DFT results

Formula & Space group & System & Method & Remark & V/N [Å3/atom] & observed \\
\hline
MgAuAgIn & #216 & - & HSE06 & - & 18.8 & - \\
CdY2O4 & Cmcm & - & vdW-DF-cx & - & 13.8 & - \\
La4BiSbO4 & #65 & - & SevenNet-l3i5 (machine-learned potential) & - & 23.5 & - \\
Ni5InTe & P4/mmm & - & r²SCAN+rVV10 & - & 13.8 & - \\
zinc-blende AlAs & F-43m & +1.5% biaxial strain in the (001) plane & PBEsol & - & 23.2 & unstrained AlAs (F-43m): volume 22.67 Å³/atom (diffraction) \\
Zr3TiN4O2 & Amm2 & - & LDA & - & 16.3 & - \\
ordered AgBiSe0.5Te1.5 & #12 & - & r2SCAN & - & 28.7 & - \\
BaNiZnF6 & #149 & - & HSE06 & - & 15.5 & - \\
Nb4CuAg & #99 & - & HSE06 & - & 16.9 & - \\
KAgZrF6 & #149 & pressurized to 20 GPa & HSE12+SOC & - & 12.9 & - \\
NbTiSb & P4/nmm & - & PBEsol & - & 18.5 & - \\
CsMgAgSe2 & #67 & - & optPBE-vdW & - & 31.1 & - \\
Ba2SrMg2Bi4 & #12 & - & GAM & doubtful: it relaxed to a cell whose proportions differ from the given one's by over 8% & 37.0 & - \\
ceria (CeO2) & #225 & +0.5% isotropic strain within the (111) plane & r2SCAN & - & 13.4 & unstrained CeO2 (Fm-3m): volume 13.20 Å³/atom (diffraction) \\
ordered PbGe0.2Sn0.8 & #119 & pressurized to 4 GPa & LDA & - & 31.2 & - \\
CaHgO2 & #166 & - & WC & - & 16.9 & - \\
vacancy-ordered double perovskite Rb2SeBr6 & Fm-3m & - & HSE06 & - & 34.6 & - \\
Cd2Hg3Se5 & R3m & - & HSE06 & - & 29.3 & - \\
Rb4PdPtSe4 & #12 & - & SevenNet-l3i5 (machine-learned potential) & - & 30.6 & - \\
Pd2B & #58 & - & r²SCAN+SOC & - & 12.7 & volume 12.47 Å³/atom (diffraction) \\
chalcopyrite AgInSe2 & - & - & PET-OMat-S (machine-learned potential) & - & 29.0 & volume 27.00 Å³/atom (diffraction) \\
AsSb3Se4Te2 & #6 & - & r²SCAN+rVV10 & - & 28.3 & - \\
BaRu2BP & I4mm & - & vdW-DF & - & 19.7 & - \\
ordered In0.8Ga0.2P0.4Sb0.6 & #160 & -1% isotropic strain within the (0001) plane & SevenNet-l3i5+D3(BJ) (machine-learned potential) & - & 29.4 & - \\
Li4RaSb2 & #166 & - & r2SCAN & - & 25.8 & - \\
La3LuO6 & #156 & pressurized to 15 GPa & PBEsol & - & 13.7 & - \\
Al7N3Sb4 & #146 & - & HSE06 & - & 18.5 & - \\
MnP-type WP & Pnma & - & r2SCAN & - & 14.5 & volume 14.39 Å³/atom (diffraction) \\
MnCo2AgN & #123 & - & r2SCAN & - & 11.7 & - \\
MgPb3Se3Te & #160 & - & PBEsol & - & 30.4 & - \\
YIn5Bi2O14 & #12 & - & SevenNet-0 (machine-learned potential) & - & 13.5 & - \\
ordered MgS0.6Se0.2Te0.2 & #44 & pressurized to 0.5 GPa & LDA & - & 24.7 & - \\